DFT results

With PET-OMat-S (machine-learned potential), we obtain for tetragonal As<sub>3</sub>CuZr<sub>2</sub> (space group #115) an elastic stiffness coefficient c<sub>44</sub> of 17.81 GPa, an isotropic Poisson ratio (VRH) of 0.367, a polycrystalline longitudinal sound velocity of 4.597 km/s, an isotropic aggregate V<sub>S</sub> of 2.107 km/s and a Debye temperature from elastic constants of 266.4 K. With PBE0, we obtain for tetragonal Mg<sub>2</sub>N<sub>4</sub>SiSn (space group #121) (at 20 GPa) a computed band gap of 4.09 eV. Calculations on orthorhombic Ge<sub>2</sub>MgO<sub>5</sub> (space group #63) with SevenNet-l3i5 (machine-learned potential) yield a bulk modulus of 159 GPa. With DFT (r2SCAN), we obtain for tetragonal Au<sub>3</sub>Ti (space group #123) a density of states N(E) averaged over approximately E<sub>F</sub> ± 0.2 eV of 0.703 states/eV per atom and an average v<sub>F</sub> of 4.807 10⁵ m/s. Calculations on orthorhombic AlGa<sub>2</sub>N<sub>2</sub>P (space group #44) (+0.5% biaxial strain in the (100) plane) with hybrid DFT (HSE06) yield a distance from Ga to its farthest first-shell neighbor of 2.021 Å and a strain component in the direction normal to (100) of -0.258 %. With r2SCAN+D3(BJ)-ATM, we obtain for CsRb3AuICl2 (space group Pm) (remark: doubtful) a hole effective mass (harmonic mean over directions) of 2.044 mₑ. Calculations on CuSiSbS (space group R3m) with SCAN yield a computed band gap of 0.41 eV. With DFT (PBEsol), we obtain for Sc3GaN4 (space group Pmmn) a mass per unit volume of 5.046 g/cc, a mean nearest-neighbour distance of 2.179 Å, a cell length a of 3.119 Å, a lattice parameter b of 4.451 Å, a c-axis lattice parameter of 12.36 Å and a mean bond length between the Ga site and its 6 nearest neighbours of 2.162 Å. Calculations on ReO3-type CaF<sub>6</sub>Hf with PBE0-1/3 yield a computed band gap of 11.25 eV. With PET-OMat-S (machine-learned potential), we obtain for CaSnAs2 (space group I-42d) (remark: doubtful: the cell is unstable against strain in DFT) an elastic stiffness coefficient c<sub>11</sub> of 81.86 GPa, an elastic stiffness coefficient c<sub>12</sub> of 38.84 GPa, an elastic stiffness coefficient c<sub>13</sub> of 30.91 GPa, an elastic stiffness coefficient c<sub>33</sub> of 22.41 GPa and an elastic stiffness coefficient c<sub>44</sub> of 13.36 GPa. Calculations on rhombohedral Ag<sub>2</sub>Ga<sub>2</sub>SSe<sub>3</sub> (space group #160) with HSE06+D3(BJ) yield a density of states N(E) averaged over approximately E<sub>F</sub> ± 0.2 eV of 0.623 states/eV per atom. Calculations on trigonal Cd<sub>6</sub>SSe<sub>5</sub> (space group #156) with WC yield a computed band gap of 0.48 eV. Calculations on rock-salt CdS (+1% biaxial strain in the (110) plane, other dimensions held) with HISS yield a computed direct gap E<sub>g</sub>,dir of 3.300 eV, a strain energy of 2.433 meV atom⁻¹ and a half-trace of the in-plane stress tensor (compression negative) of 1.901 GPa. Experiment gives unstrained CdS (P63mc) a band gap of 2.42 eV. With hybrid DFT (HSE06), we obtain for orthorhombic KSe (space group #71) a computed direct gap E<sub>g</sub>,dir of 2.284 eV. With PET-OMat-S (machine-learned potential), we obtain for tetragonal AgMgRbTe<sub>2</sub> (space group #119) (+0.5% uniaxial strain along [001]) a strain energy of 0.065 meV atom⁻¹ and a uniaxial normal stress (compression negative) of 0.125 GPa. Calculations on monoclinic CoNiZr<sub>2</sub> (space group #11) (+0.5% biaxial strain in the (001) plane) with MACE-MPA-0 (machine-learned potential) yield a V/N of 16.7 Å³/atom. With vdW-DF, we obtain for monoclinic FScSe (space group #12) (+2.25% biaxial strain in the (001) plane) a strain energy of 5.927 meV atom⁻¹ and a half-trace of the in-plane stress tensor (compression negative) of 2.135 GPa. With OFR2, we obtain for W5Ag (space group Cmmm) a computed band gap of 0.00 eV. With HSEsol, we obtain for Na2Cu2SeTe (space group P-6m2) a computed band gap of 0.64 eV. Calculations on tetragonal CdPdY<sub>2</sub> (space group #123) with DFT (r2SCAN) yield a V/N of 23.7 Å³/atom. Calculations on cubic CsORb (space group #216) with DFT (PBEsol) yield an elastic stiffness coefficient c<sub>44</sub> of 0.40 GPa, a 50th-percentile optical transition energy of 5.894 eV and an isotropic Poisson ratio (VRH) of 0.391. With hybrid DFT (HSE06), we obtain for trigonal AuIn<sub>2</sub>Ni (space group #164) a computed band gap of 0.00 eV. With DFT (PBEsol), we obtain for InAl3P4 (space group R3m) a computed band gap of 1.07 eV. Calculations on tetragonal CaGaRh<sub>2</sub>Si (space group #107) with DFT (LDA) yield a V/N of 16.7 Å³/atom.